Calculated properties

Crystal & Space group & System & Theory & Remark & Result & experiment \\
\hline
Al$_3$AsP$_2$ & P3m1 & - & PBEsol & - & compression modulus 82 GPa & - \\
Mo$_2$Nb$_3$Rh & P4/mmm & - & SG4 & doubtful: it includes the strain energy of another functional's geometry & enthalpy of formation -0.20 eV/atom & - \\
MgSe$_3$Zn$_2$ & Pmn2$_1$ & in the MgZn$_2$S$_3$ lattice & DD-PBE0 & - & calculated VBM–CBM gap 3.49 eV & - \\
Te$_4$TiZr & P2/m & ε_[001] = -2%, uniaxial & r2SCAN+D3(BJ) & without LO-TO splitting & top zone-centre optical mode 250 cm-1 & - \\
AlGaN$_2$ & R3m & under biaxial strain of -1% in the (10$\bar{1}$0) plane & PET-OMat-S (machine-learned potential) & - & elastic strain energy 2.745 meV atom⁻¹; average in-plane stress (tensile positive) -3.965 GPa & - \\
Au$_2$Ga$_3$InTi$_2$ & Fmmm & - & PET-MAD-S 1.6 (machine-learned potential) & - & average volume per atom 16.8 Å^3/atom & - \\
Al$_2$Na$_2$S$_3$Se & P1 & - & HSE06 & - & frequency of the highest optical mode at Γ in the computed cell 505.8 cm-1; energy of mixing ΔE$_{mix}$ (reference states: NaAlSe$_2$ and NaAlS$_2$, both in space group C2/c) 2.555 meV atom⁻¹ & - \\
CaRu2Sb2 & I4/mmm & - & PBEsol & - & density of states N(E) averaged over approximately E$_F$ ± 0.2 eV 0.366 states/eV per atom; Voigt–Reuss–Hill shear modulus 40.72 GPa; Hill Young's modulus E$_H$ 107.9 GPa; stiffness matrix element C11 167.6 GPa; stiffness matrix element C12 81.97 GPa; stiffness matrix element C13 67.93 GPa & - \\
C$_7$PbSi$_6$ & R3m & - & PBEsol & - & enthalpy of formation 0.11 eV/atom & - \\
FrO$_4$Rb$_2$Ta & I$\bar{4}$2m & - & MS1 & - & enthalpy of formation -2.28 eV/atom & - \\
SeTe$_3$Zn$_4$ & Pmm2 & - & r2SCAN+D4 & - & static k value 10.3 & - \\
AuGeSiP3 & Cm & - & r2SCAN+rVV10 & - & calculated VBM–CBM gap 0.00 eV & - \\
BaGeMg & Pnma & - & PBEsol & without LO-TO splitting & top zone-centre optical mode 237 cm-1 & - \\
Al$_2$NiRh & R3m & in the NiAgAl$_2$ lattice & PBEsol & - & minimum optical phonon frequency ω$_{min}$ at the Γ point (imaginary modes negative) 72.96 cm-1 & - \\
AlCW$_2$ & P6$_3$/mmc & under biaxial strain of -1.5% in the (10$\bar{1}$0) plane & HSE12s & - & calculated VBM–CBM gap 0.00 eV & - \\
Al$_2$Ga$_2$S$_7$Sr$_2$Te & Cm & +2.4% [100] uniaxial strain, lateral dimensions fixed & r2SCAN & - & minimum optical phonon frequency ω$_{min}$ at the Γ point (imaginary modes negative) 46.04 cm-1; direction-averaged optical dielectric constant 4.650; long-wavelength index of refraction (isotropic average) 2.156 & - \\
Ba$_3$Cu$_2$O$_5$Sc$_2$Se$_2$ & I4/mmm & - & PBEsol & - & static k value 23.4 & - \\
YZn2Al & R-3m & - & SCAN & - & density of states N(E) averaged over approximately E$_F$ ± 0.2 eV 0.455 states/eV per atom; avg. Fermi velocity v$_F$ 6.877 10⁵ m/s & - \\
InLi$_5$O$_4$ & P2/m & - & MS-PBEl & - & enthalpy of formation -1.77 eV/atom & - \\
ScZr$_3$ & P4/mmm & - & HSE12 & - & minimum optical phonon frequency ω$_{min}$ at the Γ point (imaginary modes negative) 100.3 cm-1 & - \\
CoO$_6$Pt$_3$ & Cmmm & at 8 GPa & vdW-DF2 & not the ground state & average volume per atom 11.8 Å^3/atom & - \\
MoP$_5$Ta$_2$Zr$_2$ & P$\bar{6}$m2 & - & PET-OMat-S (machine-learned potential) & - & compression modulus 159 GPa & - \\
Pb$_4$SnTe$_5$ & R$\bar{3}$m & - & HSE06 & - & calculated VBM–CBM gap 0.98 eV & Pb0.8Sn0.2Te (alloy, Fm-3m): band gap 0.21 eV (300 K, p-type, electrolyte contact, near-surface region, capacitance-voltage extrapolation) \\
Ba$_2$GaPd$_3$ & Pmm2 & - & PBEsol & - & Debye characteristic temperature from elastic data 183.8 K & - \\
AgCu & P$\bar{3}$m1 & - & EAM (force field) & - & compression modulus 112 GPa & - \\
Au$_3$Cr & Pm$\bar{3}$m & - & r2SCAN & not the ground state & density of states N(E) averaged over approximately E$_F$ ± 0.4 eV 0.395 states/eV per atom; frequency of the highest optical mode at Γ in the computed cell 172.7 cm-1; maximum atom-resolved spin moment 4.074 Bohr magnetons & - \\
AuCu$_2$Sn$_2$ & P3m1 & at 3 GPa & r2SCAN & - & lattice parameter a 4.422 Å; c-axis length 5.319 Å; mass density 10.35 g/cm3; avg. NN distance r$_{NN}$ 2.606 Å; ⟨d$_{NN}$⟩ (Cu site, 11-fold coordination) 2.782 Å & - \\
CaIrSn & P4/nmm & under biaxial strain of +1.5% in the (001) plane & PET-OMat-S (machine-learned potential) & - & elastic strain energy 4.869 meV atom⁻¹; average in-plane stress (tensile positive) 2.155 GPa & - \\
montroydite (HgO) & - & under biaxial strain of -1% in the (001) plane & PBEsol+D3(BJ) & doubtful: it relaxed to a cell whose proportions differ from the given one's by over 8% & average volume per atom 14.2 Å^3/atom & unstrained HgO (Pnma): volume 16.07 Å³/atom (diffraction) \\
As$_5$PSn$_6$ & Cm & - & rev-vdW-DF2 & doubtful: it includes the strain energy of another functional's geometry & energy of mixing ΔE$_{mix}$ (reference states: SnP and SnAs, both in space group C2/m) 2.146 meV atom⁻¹ & - \\
Al$_3$CuTi$_2$W$_2$ & P4mm & - & r2SCAN & - & density of states N(E) averaged over approximately E$_F$ ± 0.2 eV 0.827 states/eV per atom & - \\
Mo6AgNi & Pm-3 & - & MACE-MPA-0 (machine-learned potential) & - & minimum optical phonon frequency ω$_{min}$ at the Γ point (imaginary modes negative) 88.36 cm-1 & - \\